crystal, space group, case, theory, remark, result, lab value
NbSn, I4/mmm, -0.8% uniaxial strain along [001], SevenNet-0 (machine-learned potential), -, cell volume per atom 23.4 Å³ per atom, -
Ba2RuN2, I4/mmm, -, HSE06, -, calculated band-gap energy 0.30 eV, -
Ga3AlAsSb3, R3m, -, r²SCAN+D4, doubtful: it includes the strain energy of another functional's geometry, formation enthalpy -0.25 eV per atom, -
Zr2MoGa2, P4/mbm, -, PBEsol, -, cell volume per atom 17.7 Å³ per atom, -
Mg2CdZnS4, Cm, at 1.5 gigapascals, HSE06, -, calculated minimum direct band gap 3.330 eV, -
Ca2Cu5Al2, P4/mmm, -, LDA, -, cell volume per atom 16.0 Å³ per atom, -
Ba2ZrPbO6, P4/mmm, -, PBEsol, -, cell volume per atom 15.1 Å³ per atom, -
MnAs2O6, P-31m, on the lattice of MnSb2O6, PBEsol, -, density of electronic states g(E) within roughly 0.2 eV on either side of the Fermi level 0.110 states/eV per atom; spin polarization near the Fermi level 96.00 %; maximum local spin moment 4.511 μ_B, -
KBrI6, C2/m, -, PBEsol, -, harmonic average of the effective mass of holes over crystal directions 1.587 m_0, -
Cs2HfClBr5, I4mm, -, LDA, -, calculated minimum direct band gap 3.094 eV, -
BAlN2, Pca21, -, r2SCAN, -, volumetric mass density 3.479 g/cm³; ⟨dNN⟩ 1.666 Å; length of lattice vector a 4.810 Å; b 5.879 Å; c 4.444 Å; average distance from the B site to its 4 nearest neighbors 1.602 Å, -
CoIn4Ni8, C2/m, lattice fixed to that of CoPd4Ni8, PBEsol, -, density of electronic states g(E) within roughly 0.4 eV on either side of the Fermi level 0.902 states/eV per atom; spin polarization near the Fermi level -23.87 %; maximum local spin moment 1.244 μ_B, -
Co2Al, P63/mmc, -, PBEsol, -, cell volume per atom 11.2 Å³ per atom, -
Mo3Au, Pm-3n, -, PET-OMat-S (machine-learned potential), -, cell volume per atom 16.1 Å³ per atom, -
Zr4C2NO, Cmmm, -, HSE06, -, density of electronic states g(E) within roughly 0.4 eV on either side of the Fermi level 0.232 states/eV per atom, -
SrCu2O2, I41/amd, +2% equibiaxial strain in (100), PBEsol, -, cell volume per atom 14.7 Å³ per atom, -
cubic double perovskite Ba2UZnO6, -, +1.5% equibiaxial strain in (001), EV93, -, calculated band-gap energy 1.69 eV, -
MgLa2HfO6, R3, lattice fixed to that of MgY2HfO6, HSE06, -, calculated minimum direct band gap 6.463 eV; median optical excitation energy 10.56 eV, -
RuWMoO8, Cm, +0.75% equibiaxial strain in (100), MACE-MPA-0 (machine-learned potential), -, cell volume per atom 14.1 Å³ per atom, -
Co4PtNi3, C2/m, -0.75% equibiaxial strain in (100), r2SCAN, -, net magnetization 1.23 μ_B/atom, -
CoNi5, P4/mmm, -, PET-OMat-S (machine-learned potential), -, bulk modulus K 201 GPa, -
FePdS2, P-6m2, lattice fixed to that of VPdS2, PBEsol, -, bulk modulus K 94 GPa, -
Ti2FeAuCo2Al2, P-4m2, +0.75% equibiaxial strain in (001), SevenNet-l3i5 (machine-learned potential), doubtful: it relaxed to a cell whose proportions differ from the given one's by over 8%, energy relative to the unstrained structure 0.619 meV atom⁻¹; average in-plane stress (tensile positive) 1.030 GPa, -
BaHfPb2O6, P4mm, -, HSE06, -, formation enthalpy -2.17 eV per atom, -
C3H6N6O5, P21/c, at 6 gigapascals, MACE-MPA-0+D3(BJ) (machine-learned potential), -, cell volume per atom 8.4 Å³ per atom, "C3H6N6O5 (P21/c) at ambient pressure: volume 9.64 Å³/atom (173 K, diffraction)"
Cs2Na2ZrSe4, C222, -, GAM, -, formation enthalpy -1.05 eV per atom, -
CrPd2, Cmcm, -, r2SCAN, not the ground state, calculated band-gap energy 0.00 eV, -
HfGeSi2O8, Pm, -, r2SCAN, -, harmonic average of the effective mass of holes over crystal directions 1.602 m_0, -
SrPbGeSe4, Ama2, -, PET-OMat-S (machine-learned potential), -, cell volume per atom 30.2 Å³ per atom, -
VMnCo6, P-6m2, -, r²SCAN-L, -, density of electronic states g(E) within roughly 0.2 eV on either side of the Fermi level 1.284 states/eV per atom, -
NaMnPO5, P-1, under +1.5% shear between [001] and [010], r2SCAN, doubtful, harmonic average of the effective mass of holes over crystal directions 1.949 m_0, -
Ti6CO2, P-31m, -, HISS, -, calculated band-gap energy 0.00 eV, -